First-principles data

Compound	Space group	System	observed	Functional	Remark	Result
HfZrSiO6	P2221	ordered P2221 structure with 0% unlike-atom pairs	-	DFT (PBEsol)	-	formation energy -3.13 eV/atom
NbNi9Al2	P4/mmm	-1.5% uniaxial strain along [100]	-	PET-MAD-S 1.6 (machine-learned potential)	-	energy relative to the unstrained cell 1.443 meV/atom; uniaxial stress, positive in tension -2.702 GPa
ordered Sn0.25Ge0.75Te0.25Se0.75	Pm	-	-	DFT-LDA	-	formation energy -0.19 eV/atom
HfLi8O6	R-3	-	-	DFT (PBE)	-	calculated band gap 5.35 eV
MgZn2S2Se	P3m1	+1.5% biaxial strain in the (0001) plane	-	PET-OMAD-S+D3(BJ) (machine-learned potential)	-	energy relative to the unstrained cell 3.661 meV/atom; mean in-plane stress, positive in tension 1.874 GPa
InGaNAs	Pmm2	-	-	DFT (PBE)	-	lowest optical phonon at the zone centre (negative if imaginary) 81.77 cm⁻¹
Co3ScLi4O8	R-3m	-	-	PBE+U	-	formation energy -2.12 eV/atom
rhombohedral antimony selenide	-	-	Sb2Se3 (Pnma): volume 27.09 Å³/atom (diffraction)	r²SCAN+D4	-	volume 27.3 Å³/atom
sodium lutetium sulfide (NaLuS2)	R-3m	applied [1-100]–[11-20] shear of +1.2%	-	DFT (PBE)	-	hole mass (harmonic mean over directions) 0.609 m_e; energy relative to the unstrained cell 0.414 meV/atom; shear stress 0.500 GPa
GaY3O6	Cmc21	under uniaxial strain of +1% in the [001] direction	-	GLLB-SC	-	mean electron effective mass 0.54 m_e
ordered AlTe0.25Se0.5S0.25	P3m1	-	-	PBE+D3(BJ)	-	density 3.525 g/cm³; mean distance to the nearest neighbour 2.472 Å; lattice constant a 3.771 Å; lattice constant c 16.28 Å; mean distance from the Al site to its 4 nearest neighbours 2.498 Å
Ag3AsSe3	R3c	-2% biaxial strain in the (0001) plane	unstrained Ag3AsSe3 (R3c): volume 23.06 Å³/atom (diffraction)	PET-MAD-S 1.6 (machine-learned potential)	-	volume 23.9 Å³/atom
O3-NaCoO2	R-3m	at 15 GPa	NaCoO2 (R-3m) at ambient pressure: highest zone-centre phonon 586 cm⁻¹ (powder, Raman scattering)	DFT (PBE)	without LO-TO splitting	highest zone-center phonon frequency 609 cm-1
NbInP2I2	P2/m	-	-	DFT-LDA	doubtful	density of states within about 0.2 eV of the Fermi level 0.544 states/eV per atom
Mn2SrO3	Cmmm	-	-	DFT (PBE)	-	density of states within about 0.2 eV of the Fermi level 0.378 states/eV per atom; spin polarisation near the Fermi level -32.49 %; largest spin moment on one atom 3.431 μB
PdBa2O3	Immm	under biaxial strain of +3% in the (001) plane	unstrained PdBa2O3 (Immm): volume 17.39 Å³/atom (diffraction)	DFT-LDA	-	volume 17.4 Å³/atom
Mo5W	P2/m	-	-	EAM (force field)	-	volume 15.7 Å³/atom
Ru2CoNi	P-6m2	on the lattice of Ru2PtNi	-	DFT-LDA	-	net magnetic moment 0.20 μB/atom
GaCr2As	P21	-	-	DFT-LDA	doubtful: it includes the strain energy of another functional's geometry	formation energy -0.04 eV/atom
ordered Sn0.25Si0.75O2	C2	at 3 GPa	-	DFT (PBEsol)	-	lattice constant a 6.778 Å; lattice constant b 6.718 Å; lattice constant c 6.889 Å; density 3.504 g/cm³; mean distance to the nearest neighbour 1.653 Å; shortest distance from Si to its first shell of neighbours 1.618 Å
ordered PtS0.25SeTe0.75	P3m1	-	-	DFT (r2SCAN)	doubtful: it includes the strain energy of another functional's geometry	formation energy -0.38 eV/atom
Ni3PtCo3	R3m	-	-	DFT (PBEsol)	-	density of states within about 0.2 eV of the Fermi level 1.266 states/eV per atom; spin polarisation near the Fermi level -72.99 %; largest spin moment on one atom 1.694 μB
ordered Hf0.75Ti0.25O2	P-4m2	-	-	r²SCAN0	-	calculated band gap 4.94 eV
NbTaSe5	Cm	-	-	DFT (PBE)	-	shortest distance from Ta to its first shell of neighbours 2.357 Å; longest distance from Ta to its first shell of neighbours 2.584 Å